Simulation summary

Compound & Space group & Case & expt. & Method & Remark & Volume [Å3/atom] \\
\hline
InAl5N6 & P3m1 & - & - & PET-OMAD-S (machine-learned potential) & - & 11.3 \\
Ti5Al2C3 & R-3m & -3% biaxial strain in the (0001) plane & - & revTPSS & - & 12.5 \\
InSn & C222 & - & - & AM05 & - & 27.0 \\
ordered Ge0.5Si0.5O2 & I4_1md & +1% axial strain in the [110] direction & - & MACE-MPA-0 (machine-learned potential) & - & 8.9 \\
ordered Cd0.5Hg0.5Se & P4/mmm & starting from the P4/mmm structure & - & SevenNet-l3i5 (machine-learned potential) & - & 24.2 \\
Sn2SiC & R3m & - & - & rev-vdW-DF2 & - & 20.3 \\
Sr2HfTiO6 & Pmm2 & +2.25% axial strain in the [100] direction & - & PBEsol & - & 13.1 \\
Ta3Nb4VN8 & Cm & (001)-plane biaxial strain: -2.4% & - & SevenNet-l3i5 (machine-learned potential) & - & 10.5 \\
Nb2PtPdSi2 & Pmn2_1 & - & - & PBEsol & - & 14.9 \\
SrZrO3 & Pm-3m & external pressure of 20 GPa & SrZrO3 (Pnma) at ambient pressure: volume 13.79 Å³/atom (diffraction) & rigid-ion Morse (force field) & - & 13.2 \\
Mg2AsCl & P3m1 & (0001)-plane biaxial strain: +1.2% & - & MACE-MPA-0+D3(BJ) (machine-learned potential) & - & 23.1 \\
MgCdZn2O4 & Amm2 & - & - & MACE-MPA-0 (machine-learned potential) & - & 14.1 \\
ordered MnSe0.5Te0.5 & P-6m2 & (11-20)-plane biaxial strain: -1% & - & PET-OMat-S (machine-learned potential) & - & 20.9 \\
CuCo2O2S2 & Imma & +0.5% axial strain in the [001] direction & - & SevenNet-0 (machine-learned potential) & doubtful: it relaxed to a cell whose proportions differ from the given one's by over 8% & 11.2 \\
GeSc2Se2Te2 & I-4m2 & - & - & r²SCAN & - & 26.6 \\
YNi2Ga2C & I4/mmm & - & - & PBE & - & 15.4 \\
ordered CdSe0.375Te0.625 & Pm & -1.2% axial strain in the [010] direction & - & MACE-MPA-0+D3(BJ) (machine-learned potential) & - & 32.5 \\
WMoS2Te2 & Cm & +1.5% biaxial strain in the (100) plane & - & LDA & - & 21.4 \\
Ta3Co8Al & R3m & at 5 GPa & - & PET-OMat-S (machine-learned potential) & - & 12.1 \\
Fe4Ni & Fmmm & (001)-plane biaxial strain: -1.5% & - & PET-OMat-S (machine-learned potential) & - & 11.2 \\
FeMoPSb & Pm & - & - & vdW-DF-C09 & doubtful & 15.5 \\
HfTi2VSi4 & Pmm2 & - & - & PBEsol & - & 14.8 \\
GeSSe & P3m1 & +1% axial strain in the [11-20] direction & - & PBE+D3(BJ) & - & 20.8 \\
TiAlRu2 & P4/mmm & - & - & PBEsol & - & 13.7 \\